## In4P3As (Cm), +1% biaxial strain in the (001) plane
DFT-r2SCAN results
unit cell dimension a: 15.76 Å
lattice parameter b: 4.247 Å
cell length c: 7.252 Å
crystallographic density Dx: 4.875 g/cc
average nearest-neighbor distance: 2.574 Å
minimum first-shell coordination distance d_min of In: 2.562 Å

## YAl5N6 (P-3m1), at 8 GPa
DFT-r2SCAN results
unit cell dimension a: 2.932 Å
cell length c: 14.43 Å
crystallographic density Dx: 4.757 g/cc
average nearest-neighbor distance: 2.055 Å
minimum first-shell coordination distance d_min of N: 2.020 Å
longest N bond length in the first coordination shell: 2.278 Å

## W3S5Te, isolated sheet
DFT-PBEsol results
unit cell dimension a: 5.528 Å
average nearest-neighbor distance: 2.433 Å
thickness t measured between outermost atomic centres: 3.518 Å

## InGa2AlO6 (#146)
DFT-PBE results
unit cell dimension a: 5.132 Å
cell length c: 13.82 Å
crystallographic density Dx: 5.961 g/cc
average nearest-neighbor distance: 1.956 Å
minimum first-shell coordination distance d_min of Al: 1.933 Å
longest Al bond length in the first coordination shell: 1.963 Å

## Au3Ag3Sn2 (#25)
DFT-PBEsol results
unit cell dimension a: 3.024 Å
lattice parameter b: 9.382 Å
cell length c: 5.307 Å
crystallographic density Dx: 12.70 g/cc
average nearest-neighbor distance: 2.875 Å

## ZnSnO2 (#11), at a pressure of 9 GPa
PBE+D3(BJ) results
unit cell dimension a: 4.620 Å
lattice parameter b: 3.253 Å
cell length c: 7.104 Å
crystallographic density Dx: 6.759 g/cc
average nearest-neighbor distance: 2.034 Å

## Mn4Ir3RhSi4 (#6), -0.8% [010] uniaxial strain
DFT-PBE results
unit cell dimension a: 6.042 Å
lattice parameter b: 3.818 Å
cell length c: 7.260 Å
crystallographic density Dx: 10.03 g/cc
average nearest-neighbor distance: 2.443 Å
minimum first-shell coordination distance d_min of Ir: 2.349 Å

## Zr3HfO8 (#115), +2.25% (001) biaxial strain
DFT-PBEsol results
unit cell dimension a: 3.658 Å
cell length c: 10.24 Å
crystallographic density Dx: 7.027 g/cc
average nearest-neighbor distance: 2.093 Å
minimum first-shell coordination distance d_min of O: 2.086 Å
longest O bond length in the first coordination shell: 2.096 Å

## La2RuAlO6 (#123)
DFT-PBEsol results
unit cell dimension a: 3.853 Å
cell length c: 7.693 Å
crystallographic density Dx: 7.297 g/cc
average nearest-neighbor distance: 2.057 Å
minimum first-shell coordination distance d_min of La: 2.706 Å
longest La bond length in the first coordination shell: 2.739 Å

## LiInC12 (#191)
DFT-PBE results
unit cell dimension a: 4.291 Å

## Ba2ZrTiO6 (#123), -2.4% (110) biaxial strain
DFT-PBE results
unit cell dimension a: 5.810 Å
cell length c: 4.060 Å
crystallographic density Dx: 6.182 g/cc
average nearest-neighbor distance: 2.172 Å
minimum first-shell coordination distance d_min of Zr: 2.030 Å
longest Zr bond length in the first coordination shell: 2.152 Å

## NiSnS3 (#160)
rev-vdW-DF2 results
unit cell dimension a: 3.573 Å
cell length c: 25.06 Å
crystallographic density Dx: 4.919 g/cc
average nearest-neighbor distance: 2.429 Å
minimum first-shell coordination distance d_min of S: 2.333 Å
longest S bond length in the first coordination shell: 2.560 Å

## GdCo2Si2 (#139)
DFT-PBE results
unit cell dimension a: 3.895 Å
cell length c: 9.809 Å
crystallographic density Dx: 7.394 g/cc
average nearest-neighbor distance: 2.429 Å
minimum first-shell coordination distance d_min of Gd: 3.032 Å
longest Gd bond length in the first coordination shell: 3.131 Å
expt.: a = 3.911, c = 9.803 Å (tetragonal ThCr2Si2 type, powder X-ray diffraction)

## CaAgGaSb2 (P3m1)
DFT-PBEsol results
unit cell dimension a: 4.527 Å
cell length c: 7.360 Å
crystallographic density Dx: 5.862 g/cc
average nearest-neighbor distance: 2.799 Å
minimum first-shell coordination distance d_min of Ga: 2.683 Å
longest Ga bond length in the first coordination shell: 2.810 Å

## sillimanite (Al2SiO5)
DFT-PBEsol results
unit cell dimension a: 7.680 Å
lattice parameter b: 5.777 Å
cell length c: 7.505 Å
crystallographic density Dx: 3.232 g/cc
average nearest-neighbor distance: 1.681 Å
expt.: a = 7.681, b = 5.777, c = 7.488 Å (298 K, diffraction, on the paper's own axes), density = 3.23 g/cm³ (sillimanite)

## RuCoNi (#12), -1.5% [010] uniaxial strain
DFT-r2SCAN results
unit cell dimension a: 9.349 Å
lattice parameter b: 2.591 Å
cell length c: 6.038 Å
crystallographic density Dx: 10.30 g/cc
average nearest-neighbor distance: 2.478 Å
minimum first-shell coordination distance d_min of Ru: 2.556 Å

## titanium dibromide, isolated sheet, -1.2% uniaxial strain along the shortest lattice vector
DFT-r2SCAN results
unit cell dimension a: 3.387 Å
lattice parameter b: 6.212 Å
average nearest-neighbor distance: 2.598 Å
thickness t measured between outermost atomic centres: 3.803 Å
minimum first-shell coordination distance d_min of Br: 2.577 Å
longest Br bond length in the first coordination shell: 2.856 Å

## In2GaAlO6 (#146)
DFT-PBEsol results
unit cell dimension a: 5.232 Å
cell length c: 13.75 Å
crystallographic density Dx: 6.454 g/cc
average nearest-neighbor distance: 1.976 Å
minimum first-shell coordination distance d_min of Al: 1.930 Å
longest Al bond length in the first coordination shell: 1.967 Å

## Rb6NiGe2O8 (#2)
PBE+U results
unit cell dimension a: 6.683 Å
lattice parameter b: 7.126 Å
cell length c: 8.086 Å

## zeta-FeZn13, +2% (001) biaxial strain
DFT-PBE results
unit cell dimension a: 10.94 Å
lattice parameter b: 7.769 Å
cell length c: 5.023 Å
crystallographic density Dx: 7.186 g/cc
average nearest-neighbor distance: 2.576 Å
minimum first-shell coordination distance d_min of Zn: 2.512 Å
expt.: FeZn13 (C2/m): a = 13.424, b = 7.608, c = 5.061 Å (on the paper's own axes); unstrained FeZn13 (monoclinic, C2/m): density = 7.18 g/cm³

## monoclinic aluminum niobate, +1.2% [100] uniaxial strain
DFT-PBEsol results
unit cell dimension a: 12.30 Å
lattice parameter b: 3.750 Å
cell length c: 6.462 Å
crystallographic density Dx: 4.310 g/cc
average nearest-neighbor distance: 1.864 Å
minimum first-shell coordination distance d_min of Nb: 1.795 Å
expt.: AlNbO4 (C2/m): a = 12.156, b = 3.735, c = 6.489 Å (X-ray powder diffraction, on the paper's own axes)

## hexagonal barium titanate (#194)
DFT-PBE results
unit cell dimension a: 5.763 Å
cell length c: 14.05 Å
crystallographic density Dx: 5.750 g/cc
average nearest-neighbor distance: 2.154 Å
minimum first-shell coordination distance d_min of O: 1.967 Å
longest O bond length in the first coordination shell: 2.010 Å
expt.: a = 5.74, c = 14.05 Å (hexagonal), density = 5.806 g/cm³ (hexagonal)

## CaGa2 (P63/mmc), at 1 GPa
DFT-PBE results
unit cell dimension a: 4.496 Å
cell length c: 7.306 Å
crystallographic density Dx: 4.662 g/cc
average nearest-neighbor distance: 2.783 Å
minimum first-shell coordination distance d_min of Ca: 3.001 Å
longest Ca bond length in the first coordination shell: 3.653 Å
expt.: CaGa2 (P63/mmc) at ambient pressure: a = 4.471, c = 7.392 Å (Guinier powder XRD)

## CdHgTe2 (P3m1), at 1 GPa
DFT-PBEsol results
unit cell dimension a: 4.560 Å
cell length c: 7.479 Å
crystallographic density Dx: 7.006 g/cc
average nearest-neighbor distance: 2.795 Å
minimum first-shell coordination distance d_min of Hg: 2.798 Å
longest Hg bond length in the first coordination shell: 2.804 Å

## LiZnPO4 (I-4), +1% uniaxial strain along [001]
DFT-PBEsol results
unit cell dimension a: 4.705 Å
cell length c: 7.494 Å
crystallographic density Dx: 3.349 g/cc
average nearest-neighbor distance: 1.673 Å
minimum first-shell coordination distance d_min of Li: 1.987 Å
longest Li bond length in the first coordination shell: 1.987 Å

## Er2MnSi2 (#12)
DFT-PBE results
unit cell dimension a: 10.57 Å
lattice parameter b: 4.143 Å
cell length c: 9.923 Å
lattice parameter β (conventional cell): 118.3 deg

## HgZnTe2 (P3m1)
DFT-PBEsol results
unit cell dimension a: 4.435 Å
cell length c: 7.326 Å
crystallographic density Dx: 6.936 g/cc
average nearest-neighbor distance: 2.685 Å

## Mn2VP2O9 (#108)
PBE+U results
unit cell dimension a: 9.097 Å
cell length c: 9.730 Å

## Ge2SbGaTe5 (#156), P3m1 ordering, 20% unlike pairs
rVV10 results
unit cell dimension a: 4.272 Å
cell length c: 17.07 Å
crystallographic density Dx: 6.001 g/cc
average nearest-neighbor distance: 2.965 Å

## Ir2Al9 (#14), -3.6% [001] uniaxial strain
DFT-PBE results
unit cell dimension a: 6.438 Å
lattice parameter b: 6.522 Å
cell length c: 8.449 Å
crystallographic density Dx: 5.894 g/cc
average nearest-neighbor distance: 2.525 Å
minimum first-shell coordination distance d_min of Ir: 2.453 Å
expt.: Ir2Al9 (P21/c): a = 6.378 Å (X-ray diffraction, on the paper's own axes)

## tantalum nitride (#189)
DFT-PBE results
unit cell dimension a: 5.228 Å
cell length c: 2.924 Å
crystallographic density Dx: 14.03 g/cc
average nearest-neighbor distance: 2.094 Å
expt.: a = 5.185, c = 2.908 Å (ε, hexagonal, powder, Debye-Scherrer X-ray diffraction), density = 14.1 g/cm³ (hexagonal, directly measured, not X-ray density)

## YNi2B2C (I4/mmm), -1% uniaxial strain along [001]
DFT-PBE results
unit cell dimension a: 3.558 Å
cell length c: 10.29 Å
crystallographic density Dx: 6.114 g/cc
average nearest-neighbor distance: 1.859 Å
minimum first-shell coordination distance d_min of Y: 2.516 Å
longest Y bond length in the first coordination shell: 2.516 Å
expt.: unstrained YNi2B2C (I4/mmm): a = 3.529, c = 10.538 Å (300 K)